DFT results

Q: What does GGA-PBEsol give for HfAu5Zn4 (space group P4/mmm) (remark: without LO-TO splitting)?
A: The top zone-centre optical mode is 162 cm⁻¹.

Task: estimate the PBEsol+D3(BJ) result for Ba4As2S (space group Fd-3m).
Answer: directionally averaged hole effective mass (harmonic mean) 1.272 m0

Q: What does HSE give for a neutral Sc-on-In antisite (site 2 of 2) in Sc5In2AlN8 (space group P2/m) (32-atom cell, from the pure elements) (remark: doubtful: it includes the strain energy of another functional's geometry)?
A: The E_form is -4.8 eV.

Task: estimate the r²SCAN result for As substituting for Si in Au2Si (space group Fm-3m) (1 in 16).
Answer: DOS within ~0.4 eV of EF 0.359 states/eV per atom

Task: estimate the HSEsol result for a (11-20) slab of MgCd2STe2 (space group P3m1) (8.8 Å film).
Answer: electron affinity χ 3.8 eV

Q: What does r²SCAN give for a neutral Se-on-Ga antisite in a sheet of gallium monoselenide (36-atom cell, Ga-rich)?
A: The E_form is 4.7 eV.

Q: What does vdW-DF2 give for ScCoSn4 (space group Fmmm)?
A: The DOS within ~0.4 eV of EF is 0.565 states/eV per atom.

Task: estimate the GAM result for a (001) slab of BeTlBr3 (space group C2/m) (16.3 Å film) (remark: doubtful: it includes the strain energy of another functional's geometry).
Answer: surface formation energy 0.1 J/m2

Task: estimate the optB88-vdW result for Bi incorporated on the Ti sublattice (site 2 of 2) in HfTi2SiO8 (space group Cmm2) (1 in 4) (remark: doubtful: it includes the strain energy of another functional's geometry).
Answer: substitution energy E_sub 7.7 eV

Q: What does GGA-PBEsol give for Au incorporated on the Pt sublattice in Ru5Pt4 (space group I4/mmm) (1 in 12)?
A: The substitution energy E_sub is 1.0 eV.

Task: estimate the MACE-MPA-0 (machine-learned potential) result for Pb incorporated on the In sublattice in ordered In0.25Al0.75P0.25As0.75 (space group Pmm2) (1 in 4).
Answer: substitution energy E_sub 1.1 eV

Task: estimate the HSE06+D3(BJ) result for I incorporated on the Se sublattice (site 2 of 4) in ordered In0.625Ga0.375Se0.5S0.5 (space group P1) (1 in 8).
Answer: computed maximum gap around the Fermi energy 1.130 eV and computed gap between the highest occupied and lowest unoccupied levels 0.000 eV

Q: What does HSE12 give for RuIr6Ga (space group P4/mmm)?
A: The DOS within ~0.4 eV of EF is 0.377 states/eV per atom.

Q: What does r2SCAN+SOC give for a (100) slab of MgPtPd4 (space group Cmmm) (7.8 Å film)?
A: The E_vac − EF is 4.7 eV.

Task: estimate the HSE result for the (11-20) surface of LaPdCuGa (space group R3m) (8.7 Å film) (remark: doubtful: it includes the strain energy of another functional's geometry).
Answer: surface formation energy 1.1 J/m2

Q: What does r²SCAN give for a (001) slab of Al5S8 (space group F-43m) (4.9 Å film)?
A: The E_vac − EF is 6.4 eV.

Task: estimate the GGA-PBEsol result for a (110) slab of La3AuZn2 (space group P4/mmm) (10.5 Å film).
Answer: computed bandgap 0.0 eV

Task: estimate the MGGAC result for Cl incorporated on the S sublattice (4-fold site) in NaAsS2 (space group Cc) (1 in 16).
Answer: net spin magnetisation per cell 1 Bohr magnetons and largest on-site spin moment 0.344 Bohr magnetons

Q: What does GGA-PBEsol give for the (001) surface of KICl2 (space group C2/c) (4.3 Å film)?
A: The VBM depth below vacuum is 6.3 eV.

Q: What does r2SCAN+rVV10 give for Cs2AgF5 (space group P4/mmm)?
A: The formation energy is -2.2 eV/atom.

Task: estimate the r2SCAN+rVV10 result for a neutral Pb-on-Tl antisite in Tl2PbHfSe4 (space group C2/c) (32-atom cell, from the pure elements) (remark: doubtful: it includes the strain energy of another functional's geometry).
Answer: E_form 1.1 eV

Q: What does LDA give for a (100) slab of bismuth cobaltate (space group Pnma) (10.9 Å film)?
A: The computed bandgap is 0.0 eV.
When bulk BiCoO3 (tetragonal perovskite, P4mm) is measured, the band gap is 1.7 eV (powder, soft X-ray emission and absorption).

Q: What does GGA-PBEsol give for a (100) slab of Zr2TiO6 (space group P42/mnm) (7.1 Å film)?
A: The electron affinity χ is 4.8 eV.

Task: estimate the r²SCAN result for the neutral Cl vacancy (next to 1 Mn) in Cs2CuMnCl6 (space group I4/mmm) (30-atom cell) (remark: doubtful).
Answer: net spin magnetisation per cell 13 Bohr magnetons